DFT results

Within HSE06, magnesium-site antimony (SbMg) in ordered Mg0.4Cd0.6S0.2Te0.8 (space group Cm) (substituted fraction x = 1/6) is found to have a calculated max. energy gap near EF of 1.056 eV, a calculated HOMO-LUMO energy gap ΔEHL of 1.056 eV, a total magnetic moment per cell of 1 Bohr magnetons and a max. atomic spin moment ms of 0.475 Bohr magnetons. Within DD-r²SCANH, the neutral sulfur self-interstitial (S_i) in Zn6S5Se (space group P1) (36-atom supercell) is found to have a calculated max. energy gap near EF of 3.030 eV and a calculated HOMO-LUMO energy gap ΔEHL of 3.030 eV. Within r²SCAN+D3(BJ)-ATM, aluminum-site silicon (SiAl) (site 1 of 2) in ordered Sc0.375In0.25Al0.375N (space group P2/m) (substituted fraction x = 1/6) is found to have a calculated max. energy gap near EF of 2.011 eV and a calculated HOMO-LUMO energy gap ΔEHL of 0.000 eV. triclinic BiTaO4 was studied in DD-RSH-CAM, where its calculated max. energy gap near EF equals 4.950 eV and its calculated HOMO-LUMO energy gap ΔEHL equals 4.950 eV. When BiTaO4 (P-1) is measured, the band gap is 2.77 eV (powder, UV-visible diffuse reflectance). Chlorine-site iodine (ICl) in AuCl (space group I41/amd) (6.25% I-doped) was studied in TASK, where its calculated max. energy gap near EF equals 3.224 eV and its calculated HOMO-LUMO energy gap ΔEHL equals 3.224 eV. Sulfur-site bromine (BrS) (site 2 of 5) in ordered Zr0.6Ti0.4S2 (space group P-1) (substituted fraction x = 1/20) was studied in HSE06+D3(BJ), where its calculated max. energy gap near EF equals 0.968 eV and its calculated HOMO-LUMO energy gap ΔEHL equals 0.000 eV. Ti substituting for Cd in chalcopyrite CdGeP2 (space group I-42d) (1 in 8) was studied in HSE06, where its calculated max. energy gap near EF equals 1.375 eV, its calculated HOMO-LUMO energy gap ΔEHL equals 1.375 eV, its total magnetic moment per cell equals 2 Bohr magnetons and its max. atomic spin moment ms equals 1.401 Bohr magnetons. When undoped CdGeP2 (I-42d) is measured, the band gap is 1.8 eV (0 K). Within r²SCAN, a neutral vacant polonium site (VPo) in FrYPo2 (space group P63/mmc) (32-atom supercell) (remark: doubtful: the moment doesn't fit the electron count, so bands are partly filled on this k-mesh) is found to have a calculated max. energy gap near EF of 0.537 eV and a calculated HOMO-LUMO energy gap ΔEHL of 0.000 eV. Within r²SCAN+rVV10, sulfur-site arsenic (AsS) in SiSSe (space group C2/m) (25% As-doped) (remark: doubtful) is found to have a calculated max. energy gap near EF of 0.943 eV. Within HSE06, ordered Ga0.625Al0.375As0.125Sb0.875 (space group Pmm2) is found to have a calculated max. energy gap near EF of 0.932 eV and a calculated HOMO-LUMO energy gap ΔEHL of 0.932 eV. Within r²SCAN+rVV10, magnesium-site iridium (IrMg) (4-fold site) in Mg2SiO4 (space group Cmc21) (substituted fraction x = 1/12) is found to have a calculated max. energy gap near EF of 1.990 eV and a calculated HOMO-LUMO energy gap ΔEHL of 1.990 eV. In the lab, undoped Mg2SiO4 (forsterite, Pnma) shows a band gap of 8.4 eV (single crystal). Within HSE06, Ag substituting for Ca in BaCa2MgSi2O8 (space group P-3) (1 in 6) is found to have a calculated max. energy gap near EF of 4.871 eV, a calculated HOMO-LUMO energy gap ΔEHL of 1.028 eV, a total magnetic moment per cell of 1 Bohr magnetons and a max. atomic spin moment ms of 0.494 Bohr magnetons. A rubidium-for-potassium substitution in KH2N (space group P21212, no. 18) (substitution level 1/16) was studied in M06, where its calculated max. energy gap near EF equals 4.290 eV and its calculated HOMO-LUMO energy gap ΔEHL equals 4.290 eV. Within r²SCAN+rVV10, a neutral vacant iodine site (VI) (next to 1 Ge) in Cs2GeI4 (space group I4/mmm) (35-atom supercell) is found to have a calculated max. energy gap near EF of 1.226 eV and a calculated HOMO-LUMO energy gap ΔEHL of 0.000 eV. Within DSH, a neutral vacant silicon site (VSi) (site 2 of 2) in ordered Zr0.5Ti0.5PtSi (space group P-4m2) (48-atom supercell) is found to have a calculated max. energy gap near EF of 0.611 eV and a calculated HOMO-LUMO energy gap ΔEHL of 0.369 eV. Silicon-site selenium (SeSi) in modified spinel Zn2SiO4 (substituted fraction x = 1/4) was studied in HSE06, where its calculated max. energy gap near EF equals 3.960 eV and its calculated HOMO-LUMO energy gap ΔEHL equals 3.960 eV. Experiment gives undoped Zn2SiO4 (willemite, R-3) a band gap of 5.4 eV.